We ran LDA on tetragonal thorium diantimonide (ThSb2) (P4/nmm, #129) (remark: doubtful: it includes the strain energy of another functional's geometry) and found that its formation energy is -0.79 eV/atom. When tetragonal cuprous aluminum chloride (CuAlCl4) (P-42c, #112) is calculated with PBE+D3 (remark: doubtful: it includes the strain energy of another functional's geometry), the formation energy is -1.24 eV/atom. We ran PBE+D3(BJ) on trigonal VSnSe4 (P-3m1, #164) and found that its formation energy is -0.44 eV/atom. When trigonal InB2N3 (P3m1, #156) is calculated with PET-OMat-S (machine-learned potential), the formation energy is -0.10 eV/atom. When PbSi2CGe2 (Imm2) is calculated with MACE-MPA-0 (machine-learned potential), the formation energy is 0.41 eV/atom. When Ge2OF2 (C2/m) is calculated with r2SCAN+rVV10, the formation energy is -1.86 eV/atom. We ran PBE on monoclinic ScGa2AlO6 (Cm, #8) (remark: doubtful: it includes the strain energy of another functional's geometry) and found that its formation energy is -2.56 eV/atom. We ran PBE on ScGaN2 (I41/amd) and found that its formation energy is -0.97 eV/atom. When rhombohedral In4TeSeS2 (R3m, #160) is calculated with PBE+D3(BJ), the formation energy is -0.45 eV/atom. When trigonal HfZrTiS6 (P3m1, #156) is calculated with SCAN (remark: doubtful: it includes the strain energy of another functional's geometry), the formation energy is -1.34 eV/atom. When tetragonal HfVO4 (P-4m2, #115) is calculated with PBE, the formation energy is -2.76 eV/atom. When hexagonal Cr3Mn3Ir2 (P-6m2, #187) is calculated with SevenNet-l3i5 (machine-learned potential), the formation energy is -0.17 eV/atom. We ran LDA on trigonal MgGe2SnO5 (P3m1, #156) (remark: doubtful: it includes the strain energy of another functional's geometry) and found that its formation energy is -1.65 eV/atom. Experiment gives HfSiO4 (I41/amd) a formation enthalpy of -2050 kJ/mol (powder, 298 K, drop solution calorimetry). When orthorhombic hafnium orthosilicate (HfSiO4) (Cmmm, #65) is calculated with revTPSS (remark: doubtful: it includes the strain energy of another functional's geometry), the formation energy is -2.96 eV/atom. We ran LDA on monoclinic NbMoO4 (C2/m, #12) (remark: doubtful: it includes the strain energy of another functional's geometry) and found that its formation energy is -2.68 eV/atom. When rhombohedral CaCr4O8 (R-3m, #166) is calculated with PBEsol, the formation energy is -2.17 eV/atom. We ran SevenNet-l3i5 (machine-learned potential) on HfZrTi2Si4 (Pm) and found that its formation energy is -0.82 eV/atom. In experiments on SiC (F-43m), the formation enthalpy is -65.3 kJ/mol (β, cubic, 298 K). When 3C-silicon carbide is calculated with rev-vdW-DF2, the formation energy is -0.29 eV/atom. We ran r2SCAN on rhombohedral magnesium gallate (MgGa2O4) (R3m, #160) (remark: doubtful: it includes the strain energy of another functional's geometry) and found that its formation energy is -2.40 eV/atom. When orthorhombic BaCaZr2O6 (Amm2, #38) is calculated with PBEsol, the formation energy is -3.35 eV/atom. When Zr2Nb4C3 (P-3m1) is calculated with PBE, the formation energy is -0.56 eV/atom. We ran PBEsol on monoclinic CdMg2ZnO4 (Pm, #6) and found that its formation energy is -1.96 eV/atom. When trigonal Au2CdGeO4 (P-3m1, #164) is calculated with SevenNet-l3i5 (machine-learned potential) (remark: doubtful: it includes the strain energy of another functional's geometry), the formation energy is -0.44 eV/atom. When tetragonal HgSn2ZnO4 (P4/nmm, #129) is calculated with r2SCAN (remark: doubtful: it includes the strain energy of another functional's geometry), the formation energy is -0.97 eV/atom. When rhombohedral ordered GaP0.5Sb0.5 (R-3m, #166) is calculated with PBE, the formation energy is -0.01 eV/atom. We ran PET-MAD-S 1.6 (machine-learned potential) on monoclinic SnSi2Ge3 (Cm, #8) (ordering with Cm symmetry, 44% of pairs unlike) and found that its formation energy is 0.06 eV/atom. When orthorhombic Co2PtSi6 (Immm, #71) is calculated with SevenNet-l3i5 (machine-learned potential), the formation energy is -0.48 eV/atom. When monoclinic ordered Sn0.75Ge0.25O (Cm, #8) is calculated with MACE-MPA-0 (machine-learned potential) (remark: doubtful: it includes the strain energy of another functional's geometry), the formation energy is -1.24 eV/atom. We ran LDA on rhombohedral ordered Sb1.5As3.5Ga2 (R3m, #160) (remark: doubtful: the cells may differ in a second way, such as a distortion that only some of them made, so their differences needn't come from the stated change) and found that its formation energy is -0.10 eV/atom. We ran TPSS on Mo3SiC4 (P-43m) and found that its formation energy is 0.46 eV/atom. When monoclinic PNb2VO10 (Pm, #6) is calculated with r2SCAN, the formation energy is -2.45 eV/atom. In experiments on CrP (Pnma), the formation enthalpy is -106.7 kJ/mol, or -0.5529 eV/atom (298 K). When hexagonal chromium monophosphide (CrP) (P-6m2, #187) is calculated with PBE, the formation energy is -0.52 eV/atom.